DFT results

* MnFe2Co4Pd2 (P3m1): PBEsol near-Fermi-level density of states (DOS, window half-width ≈ 0.4 eV) 1.300 states/eV per atom, spin polarization near the Fermi level -31.32 %, maximum site-projected spin moment 2.653 Bohr magnetons
* Ti5Re2Mo (Pmm2): PET-OMAD-S (machine-learned potential) Hill shear modulus 60.55 GPa, polycrystalline Young's modulus (Hill) 160.5 GPa, maximum phonon frequency at Γ (simulation cell) 283.4 cm⁻¹, ΔH_mix relative to Ti5Mo3 (Pmm2) and Ti5Re3 (Pmm2) -16.81 meV per atom, Poisson's ratio ν_H in the Hill approximation 0.326, polycrystalline longitudinal elastic wave velocity v_l 4.973 km/s
* W2MoAl (Ama2), Fe incorporated on the Mo sublattice, 1 in 8: r²SCAN a-axis lattice constant 4.975 Å, b-axis lattice constant 6.975 Å, c lattice constant 6.978 Å, mean dopant–neighbour distance over the 14 closest atoms 2.861 Å, relative change in mean atomic volume -1.000 %
* NaSrRhF6 (P312), neutral F vacancy, 27-atom cell: HSE06 theoretical largest spacing between adjacent energy levels near the Fermi level 3.504 eV, theoretical ε(lowest unoccupied) − ε(highest occupied) 3.504 eV, total magnetic moment per cell 1 Bohr magnetons, maximum site-projected spin moment 0.672 Bohr magnetons
* YHBrI (P63mc), two-dimensional (2D) nanosheet, 3 layers: PET-OMat-S+D3(BJ) (machine-learned potential) cleavage energy E_cl 0.28 J/m2
* Ir3Ni (P4/mmm): PBEsol C13 248.0 GPa, C33 467.3 GPa, C44 241.9 GPa, Poisson's ratio ν_H in the Hill approximation 0.258, polycrystalline longitudinal elastic wave velocity v_l 5.499 km/s, polycrystalline transverse sound velocity 3.138 km/s
* V2MnSn2Si4 (C2): r²SCAN magnetization M 0.12 μB/atom
* GaS (Pnnm), (100) surface, 10.4 Å film: HSE06 theoretical band gap 2.32 eV [experiment: bulk GaS (P63/mmc): band gap 2.5 eV]
* LiUN2 (I41/amd), (001) surface, 11.0 Å film: r²SCAN valence band maximum below the vacuum level 2.08 eV
* Ga3AlN3As (Cm), Si incorporated on the Ga sublattice (next to 4 N), 8.33% Si: HSE06 near-Fermi-level density of states (DOS, window half-width ≈ 0.4 eV) 0.069 states/eV per atom
* YNi3AlB (P6/mmm), neutral Al-on-Y antisite (next to 6 B, 12 Ni and 2 Y), 36-atom cell, from the pure elements: r2SCAN+rVV10 formation enthalpy 1.61 eV
* TaNb5As3P3 (Imm2): r²SCAN near-Fermi-level density of states (DOS, window half-width ≈ 0.4 eV) 0.238 states/eV per atom
* A15 V3Au (Pm-3n), Li substituting for Au, 1 in 8: HSE06 near-Fermi-level density of states (DOS, window half-width ≈ 0.4 eV) 0.757 states/eV per atom
* NaCl-type BaTe: r²SCAN volume 44.0 Å3/atom [experiment: volume 42.62 Å³/atom (diffraction)]
* Au3Ag2In2 (P-1): r²SCAN (remark: doubtful) near-Fermi-level density of states (DOS, window half-width ≈ 0.2 eV) 0.307 states/eV per atom
* Ta8Sn (I4/mmm), (110) slab, 6.9 Å film: MACE-MPA-0 (machine-learned potential) surface energy per unit area 2.68 J/m2